MS-PBEl run on CHfInTa in P3̄m1, no. 164 finished: average volume per atom = 16.4 Å^3/atom
r²SCAN+rVV10 run on ordered W₀.₅Mo₀.₅Ge₂ in P4/mmm, no. 123 finished: calculated band-gap energy = 0.00 eV
GGA-PBEsol run on O₂SrZn in Pnma, no. 62 finished: average volume per atom = 13.5 Å^3/atom [measured: volume = 13.90 Å³/atom (diffraction)]
r²SCAN run on Au₂BaInSn in I4̄m2, no. 119 finished: cell parameter a = 4.701 angstrom, c-axis length = 11.90 angstrom, theoretical density = 9.657 g/cm^3, average nearest-neighbor distance ⟨dNN⟩ = 2.976 angstrom
PET-OMat-S+D3(BJ) (machine-learned potential) run on BiMg₄N₆P in Cm, no. 8 finished: formation energy = -0.63 eV/atom
GGA-PBEsol run on O₄TaTi in I4₁md, no. 109 finished: electronic density of states near the Fermi level (within about 0.4 eV) = 0.515 states/eV per atom, spin polarisation near the Fermi level = 36.98 %, largest atomic spin magnetic moment = 0.442 μB
r²SCAN+SOC run on In2Ga2N3Sb in Pm finished: average volume per atom = 17.0 Å^3/atom
r²SCAN run on hawleyite (CdS), -2% [110] uniaxial strain finished: E(ε) − E(0) = 1.740 meV per atom, axial stress under uniaxial loading (tensile positive) = -0.994 GPa
WC run on Ga₃ZnZr₂ in R3̄m, no. 166 finished: electronic density of states near the Fermi level (within about 0.2 eV) = 0.517 states/eV per atom
HSE06 run on V2Co in I4/mcm finished: minimum optical phonon frequency ω_min at the Γ point (imaginary modes negative) = 145.5 cm⁻¹
LDA run on Bi₂Ge₂S₅ in P3̄m1, no. 164 finished: hole effective mass mh* harmonically averaged over directions = 0.364 m_e, isotropic shear modulus μ (Hill approximation) = 35.88 GPa, isotropic Young's modulus in the Voigt–Reuss–Hill (VRH) scheme = 87.19 GPa, elastic constant C11 = 117.5 GPa, elastic constant C12 = 28.01 GPa
WC run on CdMg₃S₃Se in Pmm2, no. 25 finished: minimum optical phonon frequency ω_min at the Γ point (imaginary modes negative) = 54.47 cm⁻¹